Task: estimate the PBEsol result for HfZrMn4 (space group F-43m) (tetrahedral magnetic structure).
Answer: cell volume per atom 13.6 Å³/atom

Q: What does MACE-MPA-0 (machine-learned potential) give for CrPd2Cu (space group Fmmm)?
A: The cell volume per atom is 14.4 Å³/atom.

Task: estimate the PBEsol result for quartz (silicon(IV) oxide) (space group P3221).
Answer: cell volume per atom 12.9 Å³/atom
In the lab, it shows a volume of 12.57 Å³/atom (diffraction).

Q: What does r2SCAN+rVV10 give for SnGeO3 (space group R-3) (uniaxially strained by +2% along [11-20])?
A: The cell volume per atom is 14.7 Å³/atom.

Q: What does MACE-MPA-0 (machine-learned potential) give for In2GaPAs2 (space group I-4m2)?
A: The cell volume per atom is 26.7 Å³/atom.

Task: estimate the HSE12s result for ScMgAg2Au3 (space group C2).
Answer: cell volume per atom 18.7 Å³/atom

Task: estimate the BEEF-vdW result for MgNi2 (space group Pnma).
Answer: cell volume per atom 13.0 Å³/atom
In experiments on MgNi2 (P63/mmc), the volume is 13.29 Å³/atom (diffraction).

Q: What does PBEsol give for Mo2GaSi (space group P63/mmc)?
A: The cell volume per atom is 15.9 Å³/atom.

Q: What does PET-OMat-S (machine-learned potential) give for CaGa2Te4 (space group Cccm)?
A: The cell volume per atom is 32.3 Å³/atom.

Task: estimate the PET-OMAD-S (machine-learned potential) result for Hf3TiP4 (space group P-6m2) (P-6m2-ordered, unlike-pair fraction 50%).
Answer: cell volume per atom 16.9 Å³/atom

Q: What does PBEsol give for GeSi10C5 (space group P3m1) (at 4 GPa)?
A: The cell volume per atom is 12.4 Å³/atom.

Task: estimate the r2SCAN result for V6WRu (space group P4/mmm).
Answer: cell volume per atom 13.5 Å³/atom

Task: estimate the N12 result for Ba2ZnAl (space group Imm2) (biaxial ε∥ = -1.5%, (100) plane).
Answer: cell volume per atom 30.2 Å³/atom

Q: What does r2SCAN give for Hg2Be2SeTe3 (space group P3m1)?
A: The cell volume per atom is 27.4 Å³/atom.

Q: What does LDA give for B2AsP (space group P-4m2)?
A: The cell volume per atom is 12.3 Å³/atom.

Task: estimate the PET-OMAD-S+D3(BJ) (machine-learned potential) result for OsO2F4 (space group P61).
Answer: cell volume per atom 14.2 Å³/atom